Within DFT (PBE), LuCu4Al8 (#139) is found to have a calculated band gap E_g of 0.0 eV. WVO4 (P21/c) (-1.6% biaxial strain in the (010) plane) was studied in DFT (PBE), where its average volume per atom equals 11 Å^3/atom. CoAgCu3 (#44) (-0.5% uniaxial strain along [010]) was studied in DFT (PBE), where its maximum first-shell bond length around silver equals 2.744 angstrom and its strain averaged over the two transverse directions equals 0.232 %. Within WC, Co4HfZrSi4 (#12) (-0.75% uniaxial strain along [001]) is found to have a density of states N(E) averaged over approximately E_F ± 0.2 eV of 0.527 states/eV per atom. Within HSEsol, Tl3NbSe4 (#217) is found to have a calculated minimum direct band gap of 2.828 eV. Within MACE-MPA-0 (machine-learned potential), BaPbZr2O6 (#6) is found to have an average volume per atom of 15 Å^3/atom. BiPd (#36) was studied in MACE-MPA-0 (machine-learned potential), where its formation enthalpy equals -0.3 eV atom⁻¹. Within PET-MAD-S 1.6 (machine-learned potential), KAg2PS4 (#121) (+2% biaxial strain in the (100) plane) is found to have an average volume per atom of 23 Å^3/atom. As measured, unstrained KAg2PS4 (I-42m) has a volume of 22.56 Å³/atom (diffraction). Cu2Al3 (#164) was studied in DFT (PBE), where its density ρ equals 4.615 g/cm^3, its average distance from each atom to its closest neighbor equals 2.478 angstrom, its a-axis lattice constant equals 4.141 angstrom, its unit cell dimension c equals 5.041 angstrom and its avg. NN distance at the Cu site (11 neighbors) equals 2.635 angstrom. Measurements on Cu2Al3 (P-3m1) find a = 4.106, c = 5.094 Å (τ3). Within Vashishta (force field), 3C-silicon carbide (-1.5% uniaxial strain along [110]) is found to have an E(ε) − E(0) of 2.489 meV per atom and a stress along the uniaxial loading direction (positive for tension) of -5.157 GPa. Within DFT (r2SCAN), InGaTe2 (#23) is found to have an average volume per atom of 31 Å^3/atom. Within DFT (PBE), KLaRu2O6 (#123) (+2.4% uniaxial strain along [001], other dimensions held) (remark: doubtful) is found to have a DOS spin polarization near E_F of 21.00 % and a largest single-site spin moment (m_max) of 0.806 μB. Within r2SCAN+rVV10, GeSi3C4 (#25) (-1% biaxial strain in the (001) plane) is found to have an average volume per atom of 11 Å^3/atom. Within DFT (PBEsol), inverse perovskite Ba3PbO is found to have a polycrystalline shear modulus in the Voigt-Reuss-Hill approximation of 27.09 GPa, a Hill-averaged Young's modulus of 66.17 GPa, a c11 of 74.63 GPa, a c12 of 22.00 GPa, a c44 of 27.62 GPa and a Poisson's ratio (Voigt–Reuss–Hill average) of 0.221. MgCd2ZnSe4 (#44) was studied in DFT (PBEsol), where its direction-averaged hole mass m_h (harmonic mean) equals 0.286 m0 and its energy relative to the ordered Amm2 structure equals 4.631 meV per atom. PbFCl-type BaFI was studied in CHGNet 0.3.0 (machine-learned potential) (remark: without LO-TO splitting), where its highest Γ-point phonon frequency equals 212 cm-1.